Calculated properties

## rock-salt silver(I) chloride in #225, under uniaxial strain of -1.5% in the [110] direction
GGA-PBEsol results
crystallographic density D$_x$: 5.907 g/cc
average nearest-neighbor distance: 2.718 Å
shortest bond length from Cl to its first coordination sphere: 2.718 Å
distance from chlorine to the furthest atom in its first coordination sphere: 2.728 Å
mean ε$_{trans}$: 0.672 %
measured: unstrained AgCl (cerargyrite, Fm-3m): density 5.56 g/cm³ (given as specific gravity)

## LiSbSe$_2$ in #8
DFT-LDA results
crystallographic density D$_x$: 5.340 g/cc
average nearest-neighbor distance: 2.618 Å
a: 5.617 Å
unit-cell parameter b: 5.614 Å
cell length c: 5.653 Å
angle between the a and c axes of the conventional cell: 90.67 degrees

## ZrHfSi2 in Pmc21
GGA-PBEsol results
remark: doubtful: it includes the strain energy of another functional's geometry
enthalpy of formation: -0.98 eV per atom

## ordered Ba$_{0.5}$Sr$_{0.5}$ZrSe$_3$ in #187
GGA-PBE results
lowest q = 0 optical phonon frequency ν$_{opt}$ (minus sign if imaginary): -66.55 cm⁻¹

## ZrSiO4 in I41/amd, -3% uniaxial strain along [110]
GGA-PBE results
atomic volume: 11.1 Å3/atom
measured: unstrained ZrSiO4 (I41/amd): volume 10.93 Å³/atom (diffraction)

## V$_6$FeAu in #200
RPBE results
D(E) averaged from about 0.2 eV below to about 0.2 eV above E$_F$: 0.990 states/eV per atom

## ordered Mg$_{0.625}$Zn$_{0.375}$O in #160, biaxial ε$_∥$ = -1%, (0001) plane
GGA-PBE results
E$_{strained}$ − E$_{unstrained}$: 2.450 meV atom⁻¹
mean in-plane stress σ$_∥$ (positive = tensile): -3.707 GPa

## LaRuFe$_2$O$_6$ in #146
GGA-PBE results
remark: doubtful
enthalpy of formation: -1.61 eV per atom

## YSc2In2N5 in R-3m
MACE-MPA-0 (machine-learned potential) results
lowest q = 0 optical phonon frequency ν$_{opt}$ (minus sign if imaginary): 66.12 cm⁻¹

## Fe4Ni in Fmmm, -1% biaxial strain in the (001) plane
PET-OMat-S (machine-learned potential) results
E$_{strained}$ − E$_{unstrained}$: 2.129 meV atom⁻¹
mean in-plane stress σ$_∥$ (positive = tensile): -3.037 GPa

## SrSnTi$_2$O$_6$ in #225
GGA-PBE results
remark: doubtful
m$_e$*: 0.63 m_e

## ordered TiSi$_{0.75}$Ge$_{0.25}$ in #10, under uniaxial strain of -0.75% in the [100] direction
GGA-PBE results
computed energy band gap: 0.00 eV

## Ruddlesden-Popper Sr$_2$HfO$_4$ in #139
HSE06 hybrid DFT results
computed energy band gap: 5.22 eV

## Ba$_2$ZrPbO$_6$ in #87
HSE06@PBE results
computed lowest direct bandgap: 3.916 eV

## Al3PAs2 in P3m1
GGA-PBEsol results
directionally averaged hole effective mass (harmonic mean): 0.269 m_e
Hill shear modulus: 41.42 GPa
E$_{Hill}$: 105.3 GPa
elastic constant C$_{11}$: 140.2 GPa
elastic constant C$_{12}$: 49.50 GPa

## Pt$_6$ZnSi in #123
GGA-PBE results
computed energy band gap: 0.00 eV

## bromellite (beryllia)
GGA-PBEsol results
lowest q = 0 optical phonon frequency ν$_{opt}$ (minus sign if imaginary): 323.7 cm⁻¹

## ordered MgSn$_{0.5}$Si$_{0.5}$P$_2$ in #5
GGA-PBEsol results
computed lowest direct bandgap: 1.550 eV

## VSnSe$_4$ in #164, constrained to the TaSnSe$_4$ lattice
r2SCAN+rVV10 results
net magnetic moment μ: 0.17 μ_B/atom

## ordered In$_{0.75}$Ga$_{0.25}$Te in #156
HSE06@PBE results
computed energy band gap: 0.71 eV

## Hf$_3$VC$_4$ in #221
rev-vdW-DF2 results
atomic volume: 11.6 Å3/atom

## ordered ScIn$_{0.5}$Ga$_{0.5}$Se$_3$ in #146
PW91 results
computed energy band gap: 0.34 eV

## Mg2TiSiO6 in R3, at 9 GPa
GGA-PBE results
relative volume change: -4.614 %

## cubic lanthanum aluminum oxide in #221, +1.6% biaxial strain in (001), no Poisson relaxation
DFT-LDA results
average nearest-neighbor distance: 2.044 Å
shortest bond length from La to its first coordination sphere: 2.669 Å
distance from lanthanum to the furthest atom in its first coordination sphere: 2.690 Å

## zinc(II) selenide, biaxial ε$_∥$ = -1%, (001) plane
RPBE results
E$_{strained}$ − E$_{unstrained}$: 0.891 meV atom⁻¹
mean in-plane stress σ$_∥$ (positive = tensile): -0.616 GPa

## A15 Ta$_3$Sn
MACE-MPA-0 (machine-learned potential) results
enthalpy of formation: -0.07 eV per atom

## ordered Mg$_{0.5}$Zn$_{0.5}$SnO$_3$ in #146
PW91 results
m$_e$*: 0.25 m_e

## ordered In$_{0.5}$Ga$_{0.5}$Se$_{0.25}$Te$_{0.75}$ in #42, biaxial ε$_∥$ = +3%, (100) plane
RPBE results
directionally averaged hole effective mass (harmonic mean): 0.545 m_e
E$_{strained}$ − E$_{unstrained}$: 6.353 meV atom⁻¹
mean in-plane stress σ$_∥$ (positive = tensile): 0.640 GPa

## strontium hafnium oxide in #62, biaxial ε$_∥$ = +3.6%, (001) plane
GGA-PBEsol results
a: 5.988 Å
unit-cell parameter b: 8.419 Å
cell length c: 5.578 Å
crystallographic density D$_x$: 7.419 g/cc
average nearest-neighbor distance: 2.185 Å
shortest bond length from O to its first coordination sphere: 2.084 Å
measured: SrHfO3 (perovskite, Pnma): a = 4.069 Å (pseudocubic cell, on the paper's own axes); unstrained SrHfO3 (orthorhombic perovskite, Pnma): density 7.6 g/cm³

## K3TaSb2O9 in P-3m1
GGA-PBE results
remark: doubtful: the gap is so narrow that the bands may be inverted
m$_e$*: 0.17 m_e

## V$_6$O$_7$F$_5$ in #38, Amm2 ordering, 60% unlike pairs
PET-OMat-S (machine-learned potential) results
E − E(Amm2 order, 62% unlike pairs): 1.878 meV atom⁻¹

## Li$_8$TiO$_6$ in #185
HSE06 hybrid DFT results
computed lowest direct bandgap: 6.115 eV